DFT results

[HSE06] omeiite (OsAs2) (space group Pnnm): computed smallest direct band-gap energy E_g,dir = 1.61 eV, computed energy gap including spin-orbit interaction = 1.21 eV; vs observed: optical gap = 0.9 eV (298 K, approximate, diffuse reflectance)
[HSE06] MgCd2O3 (space group Cmc21): computed smallest direct band-gap energy E_g,dir = 2.26 eV, computed energy gap including spin-orbit interaction = 2.25 eV, density ρ = 5.63 g/cm³, energy above the convex hull of competing phases = 39 meV atom⁻¹
[HSE06] Li2CaSiO4 (space group I-42m): computed smallest direct band-gap energy E_g,dir = 7.79 eV
[HSE06] ZnGa2GeN4 (space group I-42m): computed smallest direct band-gap energy E_g,dir = 2.95 eV, computed energy gap including spin-orbit interaction = 2.95 eV; vs observed: ZnGa2GeN4 (alloy, P63mc): band gap = 3.02 eV
[HSEsol] Ca3Ti2O7 (space group Cmc21): computed smallest direct band-gap energy E_g,dir = 4.11 eV, density ρ = 3.93 g/cm³, energy above the convex hull of competing phases = 7 meV atom⁻¹; vs observed: band gap = 3.94 eV (single crystal, 300 K, optical absorption), density = 3.75 g/cm³ (annealed at 1200 C)
[HSE06] La2HgO2S2 (space group P42/nmc): computed smallest direct band-gap energy E_g,dir = 2.65 eV, computed energy gap including spin-orbit interaction = 2.62 eV
[HSE06] γ-CuBr (space group F-43m): computed smallest direct band-gap energy E_g,dir = 2.16 eV, computed energy gap including spin-orbit interaction = 2.10 eV, density ρ = 5.05 g/cm³, energy above the convex hull of competing phases = -114 meV atom⁻¹; vs observed: band gap = 2.94 eV (298 K), band gap = 3.08 eV, density = 5.06 g/cm³ (sphalerite)
[HSE06] CuGaSe2 (space group Pna21): computed smallest direct band-gap energy E_g,dir = 1.50 eV; vs observed: CuGaSe2 (chalcopyrite, I-42d): band gap = 1.68 eV (300 K)
[r2SCAN] InGaN2 (space group Pna21): computed smallest direct band-gap energy E_g,dir = 0.98 eV; vs observed: In0.5Ga0.5N (alloy, wurtzite, P63mc): band gap = 1.75 eV (film, 295 K, optical absorption)
[HSE06+D3] MgCd3Se4 (space group P-43m): computed smallest direct band-gap energy E_g,dir = 2.12 eV, computed energy gap including spin-orbit interaction = 1.98 eV, density ρ = 5.20 g/cm³, energy above the convex hull of competing phases = 25 meV atom⁻¹
[HSE06] Cu2ZnGeTeS3 (space group P1): computed smallest direct band-gap energy E_g,dir = 1.49 eV, computed energy gap including spin-orbit interaction = 1.43 eV
[HSE06] BaGa2As2 (space group P21/c): computed smallest direct band-gap energy E_g,dir = 1.83 eV, computed energy gap including spin-orbit interaction = 1.67 eV